Computed values

When ordered VSi0.75Ge0.25 [#146] is calculated with PBEsol (remark: without LO-TO splitting), the maximum zone-center phonon frequency (no LO-TO splitting) is 462 cm^-1.
We ran r2SCAN on zinc-blende ZnTe (+3% shear strain between [001] and [110]) (remark: without LO-TO splitting) and found that its maximum zone-center phonon frequency (no LO-TO splitting) is 179 cm^-1. When unstrained ZnTe (zinc blende, F-43m) is measured, the highest zone-centre phonon is 177 cm⁻¹ (single crystal, 300 K, off-resonance Raman).
When Ca3MgO4 [#65] is calculated with PBEsol (remark: without LO-TO splitting), the maximum zone-center phonon frequency (no LO-TO splitting) is 521 cm^-1.
When VO [#166] is calculated with HSE06 (remark: without LO-TO splitting), the maximum zone-center phonon frequency (no LO-TO splitting) is 506 cm^-1.
When rhombohedral Ca3SiO5 (-3.6% biaxial strain in the (10-10) plane) is calculated with r2SCAN (remark: without LO-TO splitting), the maximum zone-center phonon frequency (no LO-TO splitting) is 1022 cm^-1.
We ran PBEsol on Ti5Pt [#65] (remark: without LO-TO splitting) and found that its maximum zone-center phonon frequency (no LO-TO splitting) is 281 cm^-1.
When NbAu2 [P6/mmm] (at 12 GPa) is calculated with PBEsol (remark: without LO-TO splitting), the maximum zone-center phonon frequency (no LO-TO splitting) is 197 cm^-1.
We ran PET-MAD-S 1.6 (machine-learned potential) on ZrTiMo2Si2 [P4mm] (remark: without LO-TO splitting) and found that its maximum zone-center phonon frequency (no LO-TO splitting) is 387 cm^-1.
When MoAlB4 [#191] (-0.8% uniaxial strain along [1-100]) is calculated with HSE06 (remark: without LO-TO splitting), the maximum zone-center phonon frequency (no LO-TO splitting) is 910 cm^-1.
We ran HSE06 on B2 PdCu (-1.5% biaxial strain in the (111) plane, other dimensions held) (remark: without LO-TO splitting) and found that its maximum zone-center phonon frequency (no LO-TO splitting) is 227 cm^-1.
We ran PET-OMat-S+D3(BJ) (machine-learned potential) on AuGaTe2 [P1] (+0.5% biaxial strain in the (001) plane) (remark: without LO-TO splitting) and found that its maximum zone-center phonon frequency (no LO-TO splitting) is 235 cm^-1.
When AgNi2In [P63/mmc] is calculated with SevenNet-0 (machine-learned potential) (remark: without LO-TO splitting), the maximum zone-center phonon frequency (no LO-TO splitting) is 202 cm^-1.